Formula, Space group, Case, lab value, Functional, Remark, Result
InBi2GaO6, No. 146, -, -, PBE+D3(BJ), -, mean electron mass 1.68 m_e
(110) AgCuAl2 surface, No. 99, 7.9 Å slab, -, DFT-PBEsol, -, mean distance to the nearest neighbour 2.616 Å; distance between the film's outermost nuclei 6.229 Å; shortest distance between two atoms 2.434 Å
NaLiPtH4, No. 119, -, -, DFT-PBE, -, shear modulus (Hill average) 10.89 GPa; Young's modulus (Hill average) 28.81 GPa; highest zone-centre vibration of the computed cell 2060 cm⁻¹; energy of mixing from Na2PtH4 and Li2PtH4 in the I4/mmm structure 24.98 meV/atom; Poisson's ratio (Hill average) 0.322; longitudinal speed of sound in a polycrystal 2.978 km/s
(10-10) CuAl3 surface, No. 164, 9.6 Å slab, -, DFT-PBE, -, theoretical band gap 0.00 eV
rock-salt SnSe, Fm-3m, "(110) surface, 4.2 Å film", "SnSe (orthorhombic (GeS-type, Pnma)): electron affinity 4.03 eV ((100) face, photoemission plus optical absorption)", DFT (LDA), -, electron affinity 3.95 eV
ordered GaP0.4As0.6, No. 8, -, -, MACE-MPA-0 (machine-learned potential), -, energy of formation -0.38 eV/atom
TlPbI3, Cmcm, "neutral I vacancy (site 2 of 2), 30-atom cell", -, DFT-PBE, "doubtful: the moment doesn't fit the electron count, so bands are partly filled on this k-mesh", net spin moment of the cell 0.500 μB; largest spin moment on one atom 0.054 μB
ordered W0.5Mo0.5S2, No. 12, -, "W0.5Mo0.5S2 (alloy, P63/mmc): smallest direct gap 1.86 eV (300 K, A exciton transition energy, exciton binding not added)", LAK, -, theoretical smallest direct gap 1.764 eV
(110) Zr2PtCu surface, No. 123, 4.7 Å slab, -, DFT-PBEsol, -, density of states within about 0.2 eV of the Fermi level 1.467 states/eV per atom
Janus PtSSe, P3m1, -, -, DFT (LDA), doubtful: it includes the strain energy of another functional's geometry, energy of formation -0.47 eV/atom
yttrium arsenide, -, "slab model of the (001) surface, approx. thickness 12 Å, Sc instead of the outermost Y", -, DFT-PBE, -, work function 4.44 eV
Na3P2NO6, No. 44, -, -, DFT-PBEsol, doubtful, hole mass (harmonic mean over directions) 6.557 m_e
CrWCN, No. 25, -, -, MACE-MPA-0 (machine-learned potential), -, energy of formation -0.16 eV/atom
(100) rutile vanadium dioxide surface, -, 11.3 Å slab, -, DFT-PBEsol, "doubtful: differences from other cells or methods may come from unequal k-meshes, smearings or other settings", largest spin moment on one atom 0.922 μB
(010) TaW surface, No. 35, 4.6 Å slab, -, DFT-PBEsol, -, theoretical band gap 0.00 eV
(100) niobium diarsenide surface, No. 12, 12.3 Å slab, -, PET-OMat-S+D3(BJ) (machine-learned potential), -, surface energy 1.74 J/m2
YScO3, P3m1, "(11-20) surface, 5.3 Å film", -, DFT-PBE, -, mean distance to the nearest neighbour 2.045 Å; distance between the film's outermost nuclei 4.199 Å; shortest distance between two atoms 1.909 Å
MgSn3O4, No. 25, "2D slab, 2L", -, rev-vdW-DF2, doubtful, electron affinity 3.69 eV
FeCo2Pt, No. 12, -, -, PET-OMat-S (machine-learned potential), -, lowest optical phonon at the zone centre (negative if imaginary) 125.1 cm⁻¹
(010) Ga2AlAsSb2 surface, No. 44, 4.3 Å slab, -, DFT-PBE, -, electron affinity 3.85 eV
TiO2(B), C2/m, "(100) surface, 5.8 Å film", "TiO2 (rutile, P42/mnm): mean surface energy 2.2 J/m² (anhydrous surface)", SevenNet-l3i5 (machine-learned potential), -, surface energy 0.36 J/m2
(001) La2CdSnO6 surface, No. 14, 9.0 Å slab, -, DFT-PBEsol, -, electron affinity 3.66 eV
ordered Sn0.5Si0.5O2, No. 20, -, -, MACE-MPA-0+D3(BJ) (machine-learned potential), -, lowest optical phonon at the zone centre (negative if imaginary) 66.69 cm⁻¹
MnFe6, C2/m, "(100) surface, 13.3 Å film", -, DFT-PBE, -, work function 4.23 eV
ordered GaTe0.75S0.25, No. 156, "P atom occupying a S lattice site (PS), site fraction 1/4", -, PBE+D3(BJ), "doubtful: the moment doesn't fit the electron count, so bands are partly filled on this k-mesh", net spin moment of the cell 0.557 μB; largest spin moment on one atom 0.054 μB
ordered Cs0.25Rb0.75H, No. 221, -, -, DFT-PBE, -, mean electronic relative permittivity 2.934
LiGd3Ag4, No. 229, -, -, PET-OMat-S (machine-learned potential), -, shear modulus (Hill average) 16.44 GPa; Young's modulus (Hill average) 44.58 GPa; highest zone-centre vibration of the computed cell 193.6 cm⁻¹; Poisson's ratio (Hill average) 0.356; longitudinal speed of sound in a polycrystal 3.046 km/s; transverse speed of sound in a polycrystal 1.441 km/s
(110) Ta2MoCo surface, No. 225, 8.9 Å slab, -, DFT-PBE, -, mean distance to the nearest neighbour 2.634 Å; distance between the film's outermost nuclei 6.600 Å; shortest distance between two atoms 2.554 Å
wurtzite ZnS, P63mc, -, "band gap 3.91 eV (2H, 2 K, gap at Gamma)", HSE06@PBE, -, theoretical band gap 3.48 eV
Si2C, Fd-3m, "(001) surface, 8.1 Å film", -, DFT-PBEsol, doubtful, density of states within about 0.2 eV of the Fermi level 0.338 states/eV per atom
Bi2SeS2, Pnma, -, -, DFT-PBEsol, doubtful, static permittivity 64.6
(10-10) HfTaC2 surface, No. 166, 5.5 Å slab, -, DFT-PBE, -, work function 4.18 eV